Calculated properties

Mo<sub>3</sub>NbN<sub>4</sub> (No. 164) by GGA-PBEsol → density of states within about 0.2 eV of the Fermi energy 0.457 states/eV per atom
V<sub>2</sub>O<sub>5</sub> (No. 139), under 8 GPa by SevenNet-0 (machine-learned potential) → average volume per atom 15 Å³/atom [expt.: V2O5 (Pmmn) at ambient pressure: volume = 12.80 Å³/atom (292 K, diffraction)]
CrI<sub>2</sub> (No. 4), (010) plane strained biaxially by +3% by r²SCAN+D3(BJ) (remark: doubtful) → hole eff. mass (directional harmonic avg.) 2.129 m₀
Al<sub>6</sub>Cu<sub>5</sub>Rh (No. 47) by r²SCAN+SOC (remark: doubtful: it includes the strain energy of another functional's geometry) → heat of formation -0.4 eV per atom
W<sub>2</sub>CaSrSe<sub>6</sub> (No. 123) by GGA-PBE (remark: doubtful: it includes the strain energy of another functional's geometry) → heat of formation -0.5 eV per atom
Pd<sub>3</sub>CoGe<sub>2</sub>Si<sub>2</sub> (No. 6), under 3 GPa by optB88-vdW → average volume per atom 15 Å³/atom
HgK<sub>4</sub>P<sub>2</sub> (No. 166) by GGA-PBEsol → calculated bandgap energy 1.0 eV
alpha-Sn (Fd-3m) by PBE+D3(BJ) → calculated bandgap energy 0.0 eV [expt.: band gap = 0.0 eV (α (gray tin), zero-gap)]
Rh<sub>3</sub>Si<sub>2</sub> (No. 164), (0001) plane strained biaxially by -1% by r²SCAN → unit cell dimension a 3.928 Å, c lattice constant 5.123 Å, density 8.852 g/cm3, average nearest-neighbor distance 2.385 Å, minimum distance from Si to its nearest neighbors 2.359 Å, distance from silicon to the furthest atom in its first coordination sphere 2.712 Å
cubic MoNiSr<sub>2</sub>O<sub>6</sub>, (001) plane strained biaxially by -1% by GGA-PBEsol → density 5.999 g/cm3, average nearest-neighbor distance 2.078 Å, minimum distance from Sr to its nearest neighbors 2.735 Å, distance from strontium to the furthest atom in its first coordination sphere 2.761 Å, ε<sub>zz</sub> (z normal to the (001) plane) 0.856 %
wurtzite SiGe (No. 186), B4-type starting model by GFN1-xTB (tight binding) → arithmetic mean of the Voigt and Reuss shear moduli 37.59 GPa, isotropic Young's modulus in the Voigt–Reuss–Hill (VRH) scheme 96.76 GPa, C<sub>11</sub> 132.0 GPa, C<sub>12</sub> 53.24 GPa, C<sub>13</sub> 40.10 GPa
Bi3Se4 (R-3m), -0.8% uniaxial strain along [1-100] by r²SCAN+rVV10 → calculated bandgap energy 0.0 eV
WNbO<sub>4</sub> (No. 65), (001) plane strained biaxially by +3% by GGA-PBE → average volume per atom 12 Å³/atom
Al<sub>2</sub>GaYN<sub>4</sub> (No. 156) by PET-OMat-S (machine-learned potential) → average volume per atom 13 Å³/atom
HgZnTe<sub>2</sub> (No. 160), (0001)-plane biaxial strain: +2%, cell clamped out of plane by PET-OMAD-S (machine-learned potential) (remark: without LO-TO splitting) → highest Γ-point phonon frequency 167 cm-1
TiHfO<sub>4</sub> (No. 119), (001) plane strained biaxially by +0.75% by GGA-PBE → minimum optical phonon frequency ω<sub>min</sub> at the Γ point (imaginary modes negative) -169.1 cm-1, ⟨ε<sub>∞</sub>⟩ 5.408, isotropically averaged refractive index n(λ → ∞) 2.325, optical birefringence (extraordinary minus ordinary) -0.143 [expt.: TiHfO4 (orthorhombic, Pbcn): refractive index = 2.08 (film, at 550 nm, as deposited, XPS Hf:Ti 0.48:0.52)]
AlPtCo (No. 156) by EAM (force field) (remark: doubtful: it relaxed to a cell whose proportions differ from the given one's by over 8%) → minimum optical phonon frequency ω<sub>min</sub> at the Γ point (imaginary modes negative) 93.89 cm-1
InTi<sub>2</sub>C MAX phase, under 3 GPa by GGA-PBEsol → average volume per atom 14 Å³/atom
Mg2HgSeTe2 (I-4m2) by HSE03 → calculated bandgap energy 1.4 eV
HfLiKN<sub>2</sub> (No. 115) by PET-OMat-S (machine-learned potential) → heat of formation -1.0 eV per atom
CrB-type CaSi (Cmcm), -3% uniaxial strain along [010] by SevenNet-l3i5 (machine-learned potential) → strain energy per atom 5.938 meV/atom, uniaxial stress σ (positive in tension) -2.726 GPa
tetragonal MnCaO<sub>3</sub> by RPBE (remark: doubtful) → electron band mass 0.38 m₀
SnGe<sub>2</sub>Si<sub>2</sub> (No. 160) by GFN1-xTB (tight binding) → arithmetic mean of the Voigt and Reuss shear moduli 27.05 GPa, isotropic Young's modulus in the Voigt–Reuss–Hill (VRH) scheme 71.67 GPa, C<sub>11</sub> 105.5 GPa, C<sub>12</sub> 51.81 GPa, C<sub>13</sub> 43.66 GPa, C<sub>33</sub> 124.1 GPa
zinc-blende ZnO by SevenNet-l3i5+D3(BJ) (machine-learned potential) → heat of formation -1.4 eV per atom [expt.: ZnO (zincite, P63mc): formation enthalpy = -348.3 kJ/mol (298 K)]
β-Y2Si2O7 (C2/m) by GGA-PBEsol → electron band mass 0.52 m₀
GaScO<sub>3</sub> (No. 161) by LDA → calculated direct gap E<sub>g</sub>,dir 3.504 eV
ZnCdSSe (No. 25), (001) plane strained biaxially by -1.6% by GGA-PBE → distance from sulfur to the furthest atom in its first coordination sphere 2.560 Å, ε<sub>zz</sub> (z normal to the (001) plane) 1.965 %
GeSnO2 (P4mm) by GGA-PBE → electron band mass 0.27 m₀
Pd<sub>4</sub>Gd<sub>3</sub>As<sub>4</sub> (No. 47) by PBE+U → average volume per atom 20 Å³/atom
HfAl<sub>2</sub>SrO<sub>6</sub> (No. 121) by GGA-PBEsol → calculated bandgap energy 3.2 eV
ilmenite-type SnMnO3 (R-3), at 7.5 GPa by revPBE → net magnetic moment μ 0.0 μB/atom
EuO (Fm-3m), -0.5% uniaxial strain along [111] by PBE+U → highest spin magnetic moment among all atomic sites 6.847 μ_B [expt.: unstrained EuO (rock salt, Fm-3m): ordered moment = 6.9 μB (for Eu)]